First-principles data

| crystal | space group | case | method | remark | result | lab value |
|---|---|---|---|---|---|---|
| CsRbLa2O4 | P-6m2, no. 187 | (0001) plane strained biaxially by +3%, remaining dimensions unchanged | GGA-PBEsol | - | strain energy per atom 22.43 meV atom⁻¹; average of the two in-plane principal stresses (tension taken as positive) 5.679 GPa | - |
| BaMgPdZn | Cm, no. 8 | - | AM05 | - | density of states within about 0.4 eV of the Fermi energy 0.556 states/eV per atom | - |
| WRu | Pm-3m, no. 221 | - | r²SCAN | doubtful | net magnetic moment μ 0.59 Bohr magnetons per atom | - |
| Mg4AsPN6 | Cm, no. 8 | - | r²SCAN | - | calculated Eg (direct) 4.226 eV | - |
| BaCu2TiTe3Se | P1 | - | r²SCAN | without LO-TO splitting | top zone-centre optical mode 307 cm-1 | - |
| Ge5Si3 | Cm, no. 8 | (010) plane strained biaxially by +2%, remaining dimensions unchanged | GGA-PBEsol | - | lowest zone-center optical phonon frequency (negative if imaginary) 69.93 cm-1 | - |
| Zn4Cu2Ga | I4/mmm, no. 139 | - | HSE | doubtful: it includes the strain energy of another functional's geometry | formation energy per atom 0.04 eV per atom | - |
| VPt5 | P4/mmm, no. 123 | - | DFT-LDA | - | calculated E_gap 0.00 eV | - |
| BaS3 | Aea2, no. 41 | - | HSE | - | calculated E_gap 2.24 eV | BaS3 (P-421m): optical gap = 2.6 eV (give or take 0.1, at room temperature, from a Tauc plot of transmittance, on a polycrystalline film) |
| tetragonal Heusler Rh2FeSb | - | - | DFT-LDA | - | calculated E_gap 0.00 eV | - |
| Ta8Si3Ge | P422, no. 89 | - | HSE | without LO-TO splitting | top zone-centre optical mode 437 cm-1 | - |
| Mg4PtPdGe2 | P-6m2, no. 187 | - | BEEF-vdW | - | cell volume per atom 18.4 Å3/atom | - |
| SrZn2F6 | C2/m, no. 12 | biaxial ε∥ = +2.4%, (001) plane | SevenNet-l3i5+D3(BJ) (machine-learned potential) | - | strain energy per atom 4.565 meV atom⁻¹; average of the two in-plane principal stresses (tension taken as positive) 1.986 GPa | - |
| W2IrRh | P4/mmm, no. 123 | - | RPA@r2SCAN | - | formation energy per atom -0.22 eV per atom | - |
| Rb2HCl | P4/mmm, no. 123 | - | r²SCAN | - | aggregate shear-wave velocity VS 1.799 km/s; Debye temperature ΘD from the average sound velocity 185.0 K | - |
| CaScZn4 | Pmmm | +1% biaxial strain in the (001) plane | PET-MAD-S 1.6 (machine-learned potential) | - | strain energy per atom 1.373 meV atom⁻¹; average of the two in-plane principal stresses (tension taken as positive) 1.159 GPa | - |
| CdZn3S2Se2 | Cmm2, no. 35 | - | r²SCAN | without LO-TO splitting | top zone-centre optical mode 299 cm-1 | - |
| Li2B | R-3m, no. 166 | - | GGA-PBEsol | - | ρ(300 K) 12.9 μΩ cm | - |
| Sr2OsO6 | P-3, no. 147 | - | DFT-LDA | - | cell volume per atom 12.0 Å3/atom | - |
| HfAu2 | I4/mmm, no. 139 | - | GGA-PBEsol | - | cell volume per atom 18.0 Å3/atom | - |
| CsTlSe | C2/m, no. 12 | - | DFT-LDA | - | calculated E_gap 1.18 eV | - |
| RbMgTlF4 | I4mm | - | GGA-PBEsol | - | calculated Eg (direct) 4.118 eV | - |
| AgMg2GaO4 | I-42m, no. 121 | - | MACE-MPA-0 (machine-learned potential) | - | cell volume per atom 13.1 Å3/atom | - |
| Fe6In5Pb | Immm, no. 71 | - | GGA-PBEsol | - | bulk modulus B 114 GPa | - |
| La10CuAu | I4/mmm, no. 139 | - | r2SCAN+rVV10+SOC | - | density of states within about 0.4 eV of the Fermi energy 1.303 states/eV per atom; excess enthalpy over a mechanical mixture of P4/mmm La5Au and P4/mmm La5Cu 2.146 meV atom⁻¹ | - |
| Rb2InLuS4 | P2/m, no. 10 | - | SevenNet-l3i5 (machine-learned potential) | - | lowest zone-center optical phonon frequency (negative if imaginary) 56.14 cm-1 | - |
| In2BBi3 | Cm, no. 8 | - | PET-OMAD-S (machine-learned potential) | - | formation energy per atom 0.39 eV per atom | - |
| MgGa4As4Se | R3m, no. 160 | - | PET-OMAD-S+D3(BJ) (machine-learned potential) | - | cell volume per atom 22.7 Å3/atom | - |
| NbCoSi2 | P4/nmm, no. 129 | - | optB86b-vdW | doubtful: it includes the strain energy of another functional's geometry | formation energy per atom -0.54 eV per atom | - |
| Ba2IrO6 | Fm-3m, no. 225 | - | GGA-PBEsol | - | density of states within about 0.2 eV of the Fermi energy 0.586 states/eV per atom; Voigt–Reuss–Hill shear modulus 24.37 GPa; VRH-averaged elastic modulus E 65.03 GPa; elastic stiffness c11 94.65 GPa; elastic stiffness c12 50.71 GPa; elastic stiffness c44 26.12 GPa | - |
| Y2CuAu | Fm-3m, no. 225 | - | LAK | doubtful: it includes the strain energy of another functional's geometry | formation energy per atom -0.53 eV per atom | - |
| Ti2SO2 | C2 | - | AM05+U | - | calculated E_gap 0.00 eV | - |